hexagonal Hf₅Sn₃C in P6₃/mcm, no. 193 was studied in r2SCAN meta-GGA, where its volume equals 19.4 Å³/atom.
hexagonal CaEu₂H₆ in P-62m, no. 189 was studied in HSE06 hybrid DFT, where its volume equals 13.0 Å³/atom.
Within r2SCAN meta-GGA, rhombohedral Ca₂PI in R-3m, no. 166 is found to have a volume of 29.8 Å³/atom. Experiment gives it a volume of 29.75 Å³/atom (diffraction).
orthorhombic BaTbAgTe₃ in Cmcm, no. 63 was studied in r2SCAN meta-GGA, where its volume equals 32.9 Å³/atom.
hexagonal Na₂AuNbO₂ in P-6m2, no. 187 was studied in r2SCAN meta-GGA, where its volume equals 13.7 Å³/atom.
gillespite I (BaFeSi₄O₁₀) was studied in r2SCAN+U, where its volume equals 14.4 Å³/atom. In experiments on it, the volume is 14.19 Å³/atom (diffraction).
PbBi2O4Br2 in C2/c was studied in r2SCAN+rVV10, where its volume equals 18.8 Å³/atom.
tetragonal BaHg₂Sn₂ in P4₂/mnm, no. 136 was studied in r2SCAN meta-GGA, where its volume equals 29.9 Å³/atom.
Within r2SCAN meta-GGA, tetragonal TiHg in P4/nmm, no. 129 (no spin) is found to have a volume of 19.0 Å³/atom. Measurements on TiHg (P4/mmm) find a volume of 18.29 Å³/atom (diffraction).
Li2Sr2BN3 in P-6m2 was studied in r2SCAN meta-GGA, where its volume equals 16.7 Å³/atom.
Within r2SCAN+rVV10, triclinic Rb₃Mo₇S₁₄Cl₃ in P1, no. 1 is found to have a volume of 22.0 Å³/atom.
Within r2SCAN+rVV10, orthorhombic HgAl₂Te₄ in Cmce, no. 64 is found to have a volume of 33.6 Å³/atom.
orthorhombic Y₆Pd₂Al in Immm, no. 71 was studied in DFT (PBE), where its volume equals 26.5 Å³/atom.
Within r2SCAN+rVV10, trigonal YMgAgP₂ in P3m1, no. 156 is found to have a volume of 20.1 Å³/atom.
Within r2SCAN+rVV10, orthorhombic KAs₂BrCl₆ in Cmc2₁, no. 36 is found to have a volume of 28.8 Å³/atom.
monoclinic PbBi₃O₈ in C2, no. 5 was studied in r2SCAN meta-GGA, where its volume equals 14.1 Å³/atom.
hexagonal CeCoNiAl in P6₃mc, no. 186 was studied in r2SCAN meta-GGA, where its volume equals 16.9 Å³/atom.
Within DFT (PBE), tetragonal MnNi₈Sb in I4₁/a, no. 88 is found to have a volume of 11.9 Å³/atom.
monoclinic BaC₂O₄·H₂O in C2/m, no. 12 was studied in r2SCAN+rVV10, where its volume equals 11.4 Å³/atom. Experiment gives it a volume of 11.55 Å³/atom (293 K, diffraction).
Within r2SCAN meta-GGA, orthorhombic LaIrGe₂ in Cmcm, no. 63 is found to have a volume of 20.9 Å³/atom.
Within r2SCAN meta-GGA, monoclinic LiCuZr₂S₄ in P2/m, no. 10 is found to have a volume of 17.1 Å³/atom.
LuCoGa5 in P4/mmm was studied in r2SCAN meta-GGA, where its volume equals 16.4 Å³/atom.
KSbSe2 in Pm was studied in r2SCAN+rVV10, where its volume equals 30.5 Å³/atom. In the lab, KSbSe2 (P-1) shows a volume of 30.48 Å³/atom (diffraction).
Within r2SCAN meta-GGA, rhombohedral Ca₂CoNi₃ in R-3m, no. 166 is found to have a volume of 15.3 Å³/atom.
cubic Tl₂AgGaF₆ in Fm-3m, no. 225 was studied in r2SCAN+rVV10, where its volume equals 15.6 Å³/atom.
Within r2SCAN meta-GGA, Li2CuVO4 in Pmn21 is found to have a volume of 10.8 Å³/atom.
Within r2SCAN+U, triclinic Li₁₁Co₆O₁₆(O₂) in P1, no. 1 is found to have a volume of 8.2 Å³/atom.
rhombohedral BaTiO₃ was studied in r2SCANh, where its volume equals 12.9 Å³/atom. Measurements on it find a volume of 12.83 Å³/atom (diffraction).
orthorhombic VMoO₄F₃ in Cmc2₁, no. 36 was studied in r2SCAN+rVV10, where its volume equals 12.8 Å³/atom.
Within r2SCAN meta-GGA, tetragonal HgZnSiTe₄ in I-4, no. 82 is found to have a volume of 31.4 Å³/atom.
Within r2SCAN meta-GGA, Li2Ca5B2N6 in P2/m is found to have a volume of 13.5 Å³/atom.
Within r2SCAN meta-GGA, hexagonal YZnAl in P6₃/mmc, no. 194 is found to have a volume of 20.7 Å³/atom.